Calculated properties

As measured, AgInTe2 (chalcopyrite, I-42d) has a density of 6.12 g/cm³ (X-ray). When AgInTe2 in Pmc21 is calculated with r2SCAN meta-GGA, the density is 5.829 g/cm^3 and the mean nearest-neighbour distance is 2.784 Å.

We ran HSE06 hybrid DFT on LiCoBa2N in P4/mmm and found that its lowest optical phonon frequency at Γ (imaginary shown as negative) is 30.33 cm-1.

When AuNb8 in I4/mmm is calculated with GFN1-xTB (tight binding), the bulk elastic modulus is 112 GPa.

We ran SevenNet-l3i5+D3(BJ) (machine-learned potential) on CeOI2 in R3m and found that its lowest optical phonon frequency at Γ (imaginary shown as negative) is 59.87 cm-1.

When AgTiHf in I4mm is calculated with MACE-MPA-0 (machine-learned potential), the E_f is -0.1 eV/atom.

We ran rVV10 on C4H5I3O3 in P-1 (at a pressure of 6 GPa) (remark: doubtful) and found that its harmonic mean of the directional hole effective masses is 1.598 m_e.

When Al6TiNi3Pt2 in Amm2 is calculated with r2SCAN meta-GGA, the DOS within ~0.4 eV of E_F is 0.435 states/eV per atom.

We ran HSEsol on Ag3AlGa2S6 in P31m (P31m order with 33% unlike pairs) and found that its calculated band gap E_g is 1.8 eV.

When SnTi2NbS8 in P3m1 is calculated with rVV10 (remark: without LO-TO splitting), the top zone-centre optical mode is 367 cm-1.

We ran MACE-MPA-0 (machine-learned potential) on TaLaMg2O6 in R3 and found that its polycrystalline shear modulus in the Voigt-Reuss-Hill approximation is 57.58 GPa, its isotropic Young's modulus in the Voigt–Reuss–Hill (VRH) scheme is 148.4 GPa, its stiffness matrix element C11 is 215.8 GPa, its stiffness matrix element C12 is 93.45 GPa, its stiffness matrix element C13 is 61.93 GPa and its stiffness matrix element C33 is 195.0 GPa.

We ran WC on AlB2-type VB2 in P6/mmm and found that its lowest optical phonon frequency at Γ (imaginary shown as negative) is 478.4 cm-1.

We ran SCAN0 on Lu2CN2O2 in P-3m1 and found that its calculated band gap E_g is 6.0 eV.

We ran r2SCAN meta-GGA on MgHf4TiNi6 in Imm2 (+1% biaxial strain in the (001) plane) and found that its calculated band gap E_g is 0.0 eV.

When Nb7Mo in I4/mmm is calculated with PET-OMat-S (machine-learned potential), the E_f is 0.0 eV/atom.

When Pb4GeSe3Te2 in R-3m is calculated with PET-OMat-S (machine-learned potential), the stiffness matrix element C44 is 36.04 GPa, the polycrystalline Poisson's ratio ν (Hill average) is 0.280, the polycrystalline longitudinal sound velocity is 3.091 km/s, the aggregate shear-wave velocity V_S is 1.710 km/s and the Debye temperature (elastic) is 181.5 K.

Experiment gives PtFe3 (Pm-3m) an ordered moment of 2.7 μB (ordered fcc, for Fe). When L12 PtFe3 is calculated with r2SCAN+SOC, the DOS within ~0.2 eV of E_F is 0.964 states/eV per atom, the largest local spin magnetic moment μ_spin is 3.053 μ_B and the largest magnitude of the atomic orbital moment μ_L is 0.086 μ_B.

Measurements on unstrained ZnSe (wurtzite, P63mc) find a band gap of 2.8 eV (300 K, direct). Measurements on unstrained ZnSe (zincblende, F-43m) find a hole mass of 0.6 m_e (300 K). When wurtzite ZnSe (uniaxial [11-20] strain of -1.5%) is calculated with HSE06 hybrid DFT, the calculated minimum direct band gap is 2.331 eV, the harmonic mean of the directional hole effective masses is 0.363 m_e, the energy difference ΔE with respect to the unstrained lattice is 1.302 meV/atom and the longitudinal stress in uniaxial tension (+) or compression (−) is -1.200 GPa.

We ran DFT-LDA on Sn3VSe8 in P-3m1 and found that its total magnetic moment per atom is 0.1 μB per atom.

When VHfO4 in C2/m is calculated with r2SCAN meta-GGA, the V/N is 13 Å³/atom.

When Ge3Pb4C3 in R3m is calculated with DFT (PBEsol), the E_f is 0.7 eV/atom.

In the lab, C8H24Al2N2 (P21/c) shows a = 7.402, b = 12.966, c = 7.288 Å (293 K, X-ray powder diffraction, on the paper's own axes). We ran HSE06+D3 on C8H24Al2N2 in P21/c (remark: doubtful: two programs disagree under rVV10) and found that its a-axis length is 7.124 Å, its lattice parameter b is 12.80 Å and its lattice constant c is 6.966 Å.

When Pt8Ti in I4/mmm (uniaxial [110] strain of -3%) is calculated with PET-MAD-S 1.6 (machine-learned potential), the energy difference ΔE with respect to the unstrained lattice is 8.694 meV/atom and the longitudinal stress in uniaxial tension (+) or compression (−) is -5.913 GPa.

When Bi2Mg7 in P-31m is calculated with DFT (PBEsol), the V/N is 24 Å³/atom.

When Cr6In6P2N in C2/m is calculated with DFT (PBEsol), the DOS within ~0.4 eV of E_F is 0.910 states/eV per atom, the spin polarization ratio near the Fermi energy is 8.13 % and the largest local spin magnetic moment μ_spin is 0.877 μ_B.

We ran MACE-MPA-0 (machine-learned potential) on RuScCa2O6 in C2/m and found that its V/N is 12 Å³/atom.

When Al7Cu6Pt in P2/m is calculated with DFT (PBEsol), the DOS within ~0.4 eV of E_F is 0.262 states/eV per atom.

We ran SevenNet-l3i5 (machine-learned potential) on Rb2KCs3Te6 in Imm2 (remark: doubtful: it relaxed to a cell whose proportions differ from the given one's by over 8%) and found that its V/N is 55 Å³/atom.

When Bi2ThLi2 in P-3m1 is calculated with HSE06 hybrid DFT, the V/N is 28 Å³/atom.

We ran PET-MAD-S 1.6 (machine-learned potential) on MgCaRb2Sb2 in I4mm and found that its polycrystalline shear modulus in the Voigt-Reuss-Hill approximation is 12.57 GPa, its isotropic Young's modulus in the Voigt–Reuss–Hill (VRH) scheme is 31.31 GPa, its Γ-point frequency of the computational cell's topmost phonon branch is 253.1 cm-1, its energy relative to the P-4m2 ordering is 6.332 meV/atom, its polycrystalline Poisson's ratio ν (Hill average) is 0.246 and its polycrystalline longitudinal sound velocity is 3.239 km/s.

When SrCd5P4 in P-3m1 is calculated with optB86b-vdW, the DOS within ~0.2 eV of E_F is 0.105 states/eV per atom.

When V2TiS6 in P-31m is calculated with r2SCAN+rVV10, the total magnetic moment per atom is 0.2 μB per atom.

When TaCuLi2S4 in Pc is calculated with PET-MAD-S 1.6 (machine-learned potential) (remark: without LO-TO splitting), the top zone-centre optical mode is 425 cm-1.